1. rock-salt HfN in Fm-3m, at 8 GPa: DFT (PBE) volume 11 Å³/atom; vs lab value: HfN (Fm-3m) at ambient pressure: volume 11.53 Å³/atom (diffraction)
2. orthorhombic LiAuS in Fddd, +2% (100) biaxial strain: DFT (LDA) volume 18 Å³/atom; vs lab value: unstrained LiAuS (Fddd): volume 18.69 Å³/atom (153 K, diffraction)
3. tetragonal ZnHg₄S₅ in I-4m2: DFT (r2SCAN) volume 25 Å³/atom
4. Ta3NbO10 in Cm: DFT (PBEsol) volume 14 Å³/atom
5. orthorhombic SiO₂ in Fddd, uniaxial strain ∥ [001]: +3.6%: DFT (PBEsol) volume 14 Å³/atom; vs lab value: unstrained SiO2 (P3221): volume 13.03 Å³/atom (diffraction)
6. ilmenite-type MgGeO3 in R-3, at 2.5 GPa: rigid-ion Morse (force field) volume 10 Å³/atom; vs lab value: MgGeO3 (R-3) at ambient pressure: volume 9.67 Å³/atom (diffraction)
7. monoclinic NaFeO₂ in C2/m, -2% (001) biaxial strain: AM05 volume 10 Å³/atom; vs lab value: unstrained NaFeO2 (Pna21): volume 13.60 Å³/atom (diffraction)
8. alpha-cristobalite GeO2 in P41212, +1.6% biaxial strain in the (110) plane: MACE-MPA-0 (machine-learned potential) volume 17 Å³/atom; vs lab value: unstrained GeO2 (P42/mnm): volume 9.26 Å³/atom (diffraction)
9. hexagonal Mg₂In₂O₅ in P6₃/mmc: DFT (PBE) volume 13 Å³/atom
10. trigonal CoCu₄Si₃ in P-31m: DFT (PBE) volume 12 Å³/atom
11. Ni7AuIn4 in P-6m2, at 12 GPa: DFT (PBEsol) volume 13 Å³/atom
12. orthorhombic KBiSn₂O₆ in Amm2, uniaxial strain ∥ [010]: -2%: SevenNet-0+D3(BJ) (machine-learned potential) volume 14 Å³/atom
13. bcc In, uniaxial strain ∥ [111]: -2%: BLYP volume 32 Å³/atom; vs lab value: unstrained In (I4/mmm): volume 26.02 Å³/atom (diffraction)
14. tetragonal PbSn₄Te₅ in I4/mmm: DFT (PBEsol) volume 32 Å³/atom
15. MgZnCl4 in C2/m, -1.6% biaxial strain in the (100) plane: MACE-MPA-0+D3(BJ) (machine-learned potential) volume 21 Å³/atom
16. rhombohedral AgCu₇O₄ in R-3m: MACE-MPA-0 (machine-learned potential) (remark: doubtful: it relaxed to a cell whose proportions differ from the given one's by over 8%) volume 14 Å³/atom
17. trigonal GeSi₂ in P3m1, -0.8% (11-20) biaxial strain: Tersoff (force field) volume 21 Å³/atom
18. monoclinic Al₃GaO₆ in Cm, -3% (010) biaxial strain: DFT (PBEsol) volume 9 Å³/atom
19. SrTiO3 in P4mm: AM05 volume 12 Å³/atom; vs lab value: SrTiO3 (Pm-3m): volume 11.85 Å³/atom (diffraction)
20. tetragonal MnFePt₆ in P4/mmm: MACE-MPA-0 (machine-learned potential) volume 15 Å³/atom
21. tetragonal TaNb in P4/nmm, P4/nmm configuration, 25% heteroatomic pairs: DFT (PBE) volume 18 Å³/atom
22. TiMoN2 in Cc: DFT (PBEsol) volume 10 Å³/atom
23. monoclinic Hf₃ZrSe₈ in C2/m, -2% (100) biaxial strain: r2SCAN+D3(BJ) volume 24 Å³/atom
24. hexagonal TiC in P6₃/mmc: GFN1-xTB (tight binding) volume 12 Å³/atom; vs lab value: TiC (Fm-3m): volume 10.13 Å³/atom (diffraction)